CrMo5N8Zr2 (P2/m) (at 6 GPa) was studied in vdW-DF2, where its V/N equals 10.9 Å^3/atom. AlLaO3 (Cmcm) was studied in GGA-PBEsol, where its V/N equals 14.5 Å^3/atom. In experiments on AlLaO3 (Pm-3m), the volume is 11.08 Å³/atom (diffraction). Within GGA-PBE, Ba2HfSnTe6 (P-3m1) (at 3 GPa) is found to have a V/N of 32.5 Å^3/atom. InO8Si2Ta (I-4m2) was studied in SevenNet-0 (machine-learned potential), where its V/N equals 10.9 Å^3/atom. AsGaIn5P2Sb3 (Pm) was studied in PBEsol+D3(BJ), where its V/N equals 28.8 Å^3/atom. Ga3NSb2 (P3m1) was studied in PET-MAD-S 1.6 (machine-learned potential), where its V/N equals 22.9 Å^3/atom. Ag3In4Sn (Pm) (+1% uniaxial deformation along [001]) was studied in MACE-MPA-0 (machine-learned potential), where its V/N equals 23.7 Å^3/atom. Within SevenNet-l3i5 (machine-learned potential), InO8Si2V (I-4m2) is found to have a V/N of 10.5 Å^3/atom.